Crystal, Space group, Functional, V/N [Å³ per atom], experiment
orthorhombic LuFeSi, No. 62, DFT (r2SCAN), 16.7, -
DyCuSb2, P4/nmm, DFT (r2SCAN), 22.7, -
Hg2TeAt2, P3, r2SCAN+rVV10, 42.4, -
tetragonal Ba2AgIrO6, No. 87, DFT (r2SCAN), 14.4, -
monoclinic La2NbReN6, No. 7, r2SCAN+rVV10, 13.0, -
monoclinic LiNi3Si2O8, No. 12, hybrid DFT (HSE06), 9.0, -
triclinic CuTeCl, No. 1, DFT (r2SCAN), 30.6, -
orthorhombic ScFeSb, No. 62, DFT (r2SCAN), 19.1, -
orthorhombic cesium selenide, No. 43, rev-vdW-DF2, 46.5, -
tetragonal MoNi5Be2, No. 139, DFT (r2SCAN), 10.2, -
EuPO4, I41/amd, DFT (r2SCAN), 12.7, EuPO4 (P21/c): volume = 11.73 Å³/atom (diffraction)
tetragonal MnSbO4, No. 109, DFT (r2SCAN), 11.0, -